{"compound": "GaAl3S6", "space_group": "R-3", "method": "HSE06@PBE", "calculated band gap [eV]": 2.20}
{"compound": "β-silicon nitride", "space_group": "P6_3/m", "method": "PBEsol", "calculated band gap [eV]": 3.96, "lab value": "Si3N4 (amorphous): band gap = 5.0 eV (approximate value)"}
{"compound": "Fe2MnNiB4", "space_group": "Pm", "method": "PBEsol", "calculated band gap [eV]": 0.00}
{"compound": "Cu6P3As", "space_group": "R-3m", "method": "RPBE", "calculated band gap [eV]": 0.00}
{"compound": "ilmenite-type MnNiO3", "system": "+3% uniaxial deformation along [1-100]", "method": "PW91", "remark": "not the ground state", "calculated band gap [eV]": 0.34, "lab value": "MnNiO3 (rhombohedral, R-3): band gap = 2.2 eV (nanostructure, UV-visible absorption)"}
{"compound": "GaAl2N3", "space_group": "P3m1", "system": "+3% uniaxial deformation along [0001]", "method": "GW (G0W0 from PBE)", "calculated band gap [eV]": 3.86, "lab value": "GaAl2N3 (alloy, P63mc): band gap = 4.87 eV (film, optical transmittance and reflectance)"}
{"compound": "BaAlBO3F2", "space_group": "P-62c", "system": "-1.5% uniaxial deformation along [0001]", "method": "GLLB-SC", "calculated band gap [eV]": 10.73, "lab value": "unstrained BaAlBO3F2 (P-62c): optical gap = 7.52 eV (UV absorption edge)"}
{"compound": "TlGaSSe", "system": "sheet", "method": "HSE06", "calculated band gap [eV]": 1.09}
{"compound": "lithium aluminum bromide", "space_group": "P-4m2", "method": "PBE0", "calculated band gap [eV]": 2.33}
{"compound": "NbW2MoTe8", "space_group": "P-6m2", "method": "r²SCAN", "calculated band gap [eV]": 0.00}
{"compound": "ScCu2InO4", "space_group": "P-3m1", "system": "-1% (0001) biaxial strain", "method": "HSE06", "calculated band gap [eV]": 2.15}
{"compound": "MoTiTe4", "space_group": "P4/mmm", "system": "+1.5% (001) biaxial strain", "method": "WC", "calculated band gap [eV]": 0.00}